First-principles data

Ga4PAs3 (space group Amm2), on the lattice of In4PAs3; PET-MAD-S 1.6 (machine-learned potential); bulk modulus B0 25 GPa
YIn3N4 (space group Pm-3m); DFT (LDA); bulk modulus B0 177 GPa
rock-salt AgCl (space group Fm-3m); revPBE; bulk modulus B0 33 GPa [measured: bulk modulus 44 GPa]
Cu2MgSiO4 (space group P-3m1, trigonal); MACE-MPA-0 (machine-learned potential); bulk modulus B0 137 GPa
ordered Ba0.5Sr0.5TiO3 (space group Fm-3m, cubic); DFT-PBEsol; bulk modulus B0 182 GPa
2H-GaAs; DFT (LDA); bulk modulus B0 76 GPa [measured: GaAs (cubic, F-43m): bulk modulus 75 GPa]
rock-salt CdTe (space group Fm-3m); PET-OMAD-S (machine-learned potential); bulk modulus B0 49 GPa [measured: bulk modulus 68.7 GPa (6-coordinate, high-pressure phase)]
InBNP (space group P3m1, trigonal), at 5 GPa; DFT-PBE; bulk modulus B0 147 GPa
Li4SrSe2I2 (space group P4/mmm, tetragonal); PET-OMAD-S (machine-learned potential); bulk modulus B0 24 GPa
TiWC (space group P3m1, trigonal); PET-OMat-S (machine-learned potential); bulk modulus B0 224 GPa
CoPtNi2 (space group P4mm, tetragonal); MACE-MPA-0 (machine-learned potential); bulk modulus B0 220 GPa
C (space group Fd-3m), at 8 GPa; GFN1-xTB (tight binding); bulk modulus B0 560 GPa [measured: C (diamond, Fd-3m) at ambient pressure: bulk modulus 442 GPa (isothermal)]
bcc Fe, started as Fmmm; MEAM (force field); bulk modulus B0 173 GPa [measured: bulk modulus 169.8 GPa (293 K, soft iron)]
Mn2PdZn (space group P4/mmm, tetragonal); SevenNet-0 (machine-learned potential); bulk modulus B0 98 GPa
YNiSb (space group F-43m); DFT-PBEsol; bulk modulus B0 101 GPa
ordered Cd0.75Hg0.25Te0.5Se0.5 (space group Pm, monoclinic); Stillinger-Weber (force field); bulk modulus B0 47 GPa